crystal  space group  case  experimental value  functional  remark  result
BaSr3O4  Pm-3m  -  -  GW (G0W0@r2SCAN)  -  calculated band gap 4.21 eV
RbCaLuF6  P-6  -  -  WC  -  calculated smallest direct gap 7.274 eV
Y3O4At  P4/mmm  -  -  PET-MAD-S 1.6 (machine-learned potential)  -  shear modulus (Hill average) 41.85 GPa; Young's modulus (Hill average) 104.6 GPa; elastic constant C11 200.1 GPa; elastic constant C12 63.90 GPa; elastic constant C13 17.15 GPa; elastic constant C33 93.20 GPa
monoclinic La2Fe2Al2C  C2/m, #12  -  -  r2SCAN meta-GGA  -  density of states within about 0.2 eV of the Fermi level 0.605 states/eV per atom
In3AlN2As2  Pm  on the lattice of Ga3AlN2As2  -  HSE06 hybrid DFT  -  calculated band gap 0.00 eV
monoclinic CuHg2GaSe3S  Cm, #8  Cm order with 50% unlike pairs  -  MACE-MPA-0 (machine-learned potential)  -  formation energy -0.34 eV per atom
triclinic C31H16Br2N9  P-1, #2  at 1.5 GPa  -  PET-OMAD-S+D3(BJ) (machine-learned potential)  doubtful: the cell isn't fully relaxed  lowest optical phonon at the zone centre (negative if imaginary) 30.76 cm⁻¹
orthorhombic BaSrAl4S4Se4  C222, #21  -  -  DFT (PBEsol)  -  volume 25.7 Å³ per atom
Ca3Au2AgIn3  P-62m  -  -  SCAN  doubtful  density of states within about 0.2 eV of the Fermi level 0.488 states/eV per atom
Sn2HfO4  P42/mbc  -  -  B3LYP  -  lowest optical phonon at the zone centre (negative if imaginary) 56.58 cm⁻¹
tetragonal Th2CrSnN2As2  P-4m2, #115  -  -  r2SCAN meta-GGA  -  volume 20.2 Å³ per atom
monoclinic PdPtB  P2/m, #10  -  -  HSE06 hybrid DFT  -  calculated band gap 0.00 eV
hexagonal V4ZnC2As  P-6m2, #187  -  -  r2SCAN meta-GGA  -  density 6.455 g/cm³; mean distance to the nearest neighbour 2.175 Å; lattice constant a 3.012 Å; lattice constant c 12.05 Å; mean distance from the Zn site to its 12 nearest neighbours 2.874 Å
W3Mo4  Fmm2  at 4 GPa  -  r2SCAN meta-GGA  -  volume 15.6 Å³ per atom
rhombohedral CaRuPb2O6  R-3, #148  R-3 order with 50% unlike pairs  -  HISS  doubtful  calculated band gap 0.24 eV
trigonal Pd2In3  P-3m1, #164  -  formation enthalpy = -276.2 kJ/mol (powder, 320 K, liquid-tin solution calorimetry)  RPA@r2SCAN  -  formation energy -0.55 eV per atom